According to r²SCAN, LaFe4Co8 (I4/mmm, no. 139) has a volume of 12.9 Å³/atom.

At the r2SCAN+rVV10 level, Cs2AgCoCl6 (Fm-3m, no. 225) shows a calculated density of 4.33 g/cm3, an E_compound − E_competing phases of 27 meV per atom and a crystal binding energy relative to isolated atoms of 3.26 eV atom⁻¹.

At the r²SCAN level, SrRuO3 (I4/mmm, no. 139) shows a maximum local magnetic moment of 1.12 μ_B, a saturation magnetization of 0.38 T, a magnitude of the spin polarisation P at the Fermi energy of 100 % and a ferromagnetic stabilization energy relative to the lowest competing magnetic order of 81 meV per magnetic atom. Experimentally, SrRuO3 (Pnma) has an ordered moment of 1.4 μB (for Ru, at a low temperature, by neutron diffraction, on a powder). Experimentally, SrRuO3 (orthorhombic perovskite, Pnma) has a saturation magnetisation of 0.201 T (low-temperature value).

At the PBE level, Li2PdTl (F-43m, no. 216) shows an E_f of -0.37 eV atom⁻¹.

According to PBE, CsBaLuI6 (P-31c, no. 163) has an E_f of -1.56 eV atom⁻¹.

At the r²SCAN level, rutile-type OsO2 shows a calculated density of 11.59 g/cm3, an E_compound − E_competing phases of -33 meV per atom, a crystal binding energy relative to isolated atoms of 5.65 eV atom⁻¹ and a total density of states (TDOS) at EF of 0.35 per eV per atom. As measured, OsO2 (P42/mnm) has a density of 11.4 g/cm³ (rutile) and a cohesive energy of 5.47 eV per atom (heats of formation).

At the HSE06 level, Ruddlesden-Popper Ba2ZrO4 (I4/mmm, no. 139) shows a calculated energy band gap of 4.62 eV.

At the r2SCAN with spin-orbit coupling in second variation level, CrWF6 (P312, no. 149) shows a r2SCAN m_orb at the site with the largest local moment of -0.015 μ_B.

According to r²SCAN, Re2O5F (Cmmm) has a modulus of rigidity (G) of 111.5 GPa and a modulus of elasticity of 289 GPa.

At the r²SCAN level, CoH (P63/mmc) shows a calculated energy band gap of 0.00 eV.

According to HSE06, Magnéli phase V3O5 (P2/c, no. 13) has a volume of 10.2 Å³/atom. Measurements on it find a volume of 10.24 Å³/atom (diffraction).

At the HSE06 level, β-Ga2Se3 (Cc, no. 9) shows a calculated Eg^dir of 2.14 eV. In the lab, Ga2Se3 (Cc) shows a band gap of 1.98 eV (β, 300 K, electrical).

According to r2SCAN+rVV10, CsVBr3 (Pm-3m) has a total magnetic moment per atom of 0.00 μB/atom.

According to r²SCAN, Lu3O4I (R-3m, no. 166) has a calculated density of 9.05 g/cm3, an E_compound − E_competing phases of 137 meV per atom and a crystal binding energy relative to isolated atoms of 6.57 eV atom⁻¹.

At the r2SCAN+rVV10 level, Rb3LiBe4As4 (P21/m) shows a calculated density of 3.31 g/cm3, an E_compound − E_competing phases of 62 meV per atom and a crystal binding energy relative to isolated atoms of 3.16 eV atom⁻¹.

At the r²SCAN level, Tl2HfO2F2 (I4/mmm, no. 139) shows an electronic part of the relative permittivity at the r²SCAN level of 3.88.

At the r2SCAN+U level, Li3Mn2(PO4)3 (Pna21, no. 33) (remark: the magnetic order is undecided) shows a total magnetic moment per atom of 0.00 μB/atom.

According to an optimally tuned hybrid with spin-orbit coupling, Cs2BiIO6 (Fm-3m, no. 225) has a calculated energy band gap of 2.46 eV.

According to HSE06, Tl2Ag2SnS4 (Ibam, no. 72) has a calculated energy band gap of 2.07 eV.

At the DD-r2SCANH with spin-orbit coupling level, Li3TlO2 (R-3m, no. 166) shows a calculated energy band gap of 2.73 eV.

At the optB86b-vdW level, Pa2Ag (R-3m, no. 166) shows an E_f of 0.13 eV atom⁻¹.

At the PBE level, Sc6ZrAs3 (P63mc, no. 186) shows a volume of 21.1 Å³/atom.

At the r2SCAN+U level, Co4F11 (P1, no. 1) shows a maximum local magnetic moment of 3.09 μ_B, a saturation magnetization of 0.06 T and a ferromagnetic stabilization energy relative to the lowest competing magnetic order of -92 meV per magnetic atom.

According to diffusion Monte Carlo on cohesion (with LDA's fixed nodes), MgAs4 (P41212, no. 92) has a DMC cohesive energy of 2.98 eV atom⁻¹.